Simulation summary

HSE03 predicts that ZnAgTi$_4$ (space group P4/mmm) has a cell volume per atom of 16.7 Å3/atom.

DFT-HSE06 gives Pd$_2$ZrCeSb$_2$ (space group C2/m) (+1.5% uniaxial strain parallel to [11$\bar{2}$0]) a largest local spin magnetic moment μ$_{spin}$ of 0.992 μB.

HISS predicts that KClF$_6$ (space group R$\bar{3}$) has a calculated energy band gap of 4.91 eV.

MACE-MPA-0 (machine-learned potential) gives beta-AlCuO$_2$ (remark: without LO-TO splitting) a maximum zone-center phonon frequency (no LO-TO splitting) of 779 1/cm. Measurements on AlCuO2 (delafossite, R-3m) find a highest zone-centre phonon of 767 cm⁻¹ (powder, Raman spectroscopy).